DFT results

Experimentally, NiAl (Pm-3m) has a bulk modulus of 158 GPa. At the DFT-PBE level, B2 nickel monoaluminide shows a bulk modulus B0 of 158 GPa.
According to PBE+U+D3, AuCu3OS (space group R3m) (remark: doubtful: it relaxed to a cell whose proportions differ from the given one's by over 8%) has a bulk modulus B0 of 85 GPa.
At the PET-OMAD-S (machine-learned potential) level, PdAgCuIn (space group P3m1) shows a bulk modulus B0 of 115 GPa.
At the PET-OMat-S (machine-learned potential) level, Fe2CoZn (space group P4/mmm) (in the unit cell of Fe2CoAl) shows a bulk modulus B0 of 143 GPa.
According to DFT-PBE, L12 NbCo3 has a bulk modulus B0 of 239 GPa.
According to PET-MAD-S 1.6 (machine-learned potential), Pb3CdSeTe3 (space group Amm2) has a bulk modulus B0 of 25 GPa.
According to PET-MAD-S 1.6 (machine-learned potential), WTi2V2C5 (space group R3m) has a bulk modulus B0 of 254 GPa.
At the DFT-PBE level, AuGa2 (space group P-3m1) shows a bulk modulus B0 of 65 GPa.
At the MACE-MPA-0 (machine-learned potential) level, Ga5AlAs3Sb3 (space group P3m1) shows a bulk modulus B0 of 54 GPa.
At the SevenNet-l3i5+D3(BJ) (machine-learned potential) level, MgCd2HgSe4 (space group Cm) shows a bulk modulus B0 of 48 GPa.
According to DFT-PBEsol, CaMg5SnGeO2 (space group Amm2) has a bulk modulus B0 of 72 GPa.
At the DFT-PBE level, Sr2TiSnO6 (space group P4/mmm) shows a bulk modulus B0 of 156 GPa.
At the PET-MAD-S 1.6 (machine-learned potential) level, In4GaBN6 (space group Cm) shows a bulk modulus B0 of 176 GPa.
According to DFT-r2SCAN, iridium oxide (space group P42/mnm) has a bulk modulus B0 of 299 GPa.
At the PET-MAD-S 1.6 (machine-learned potential) level, ZrMoCS (space group P3m1) (P3m1 configuration, 50% heteroatomic pairs) shows a bulk modulus B0 of 173 GPa.
When Al (Fm-3m) is measured, the bulk modulus is 76 GPa (polycrystal, average value). At the DFT-PBE level, aluminum (space group Fm-3m) shows a bulk modulus B0 of 79 GPa.
According to PET-OMat-S (machine-learned potential), Ga7N2P5 (space group R3m) has a bulk modulus B0 of 85 GPa.
According to DFT (LDA), germanane (germanium monohydride) (space group P-3m1) has a bulk modulus B0 of 28 GPa.
At the DFT-PBEsol level, tetragonal SrCuO2 shows a bulk modulus B0 of 123 GPa.
According to DFT-PBEsol, GeSi7 (space group P-4m2) has a bulk modulus B0 of 91 GPa.
In experiments on unstrained InSe (phase not stated), the bulk modulus is 24 GPa. At the PET-OMAD-S (machine-learned potential) level, indium monoselenide (space group Pnnm) (in the unit cell of InS) shows a bulk modulus B0 of 56 GPa.
As measured, unstrained CdTe (zincblende, F-43m) has a bulk modulus of 42.4 GPa. At the MACE-MPA-0 (machine-learned potential) level, sphalerite-type cadmium telluride (in the unit cell of HgTe) shows a bulk modulus B0 of 32 GPa.
Experimentally, La2O3 (P-3m1) has a bulk modulus of 113 GPa (powder, high-pressure equation of state). According to DFT-PBEsol, hexagonal lanthanum oxide has a bulk modulus B0 of 124 GPa.
According to PET-OMAD-S (machine-learned potential), zinc-blende Si0.5Ge0.5 has a bulk modulus B0 of 77 GPa.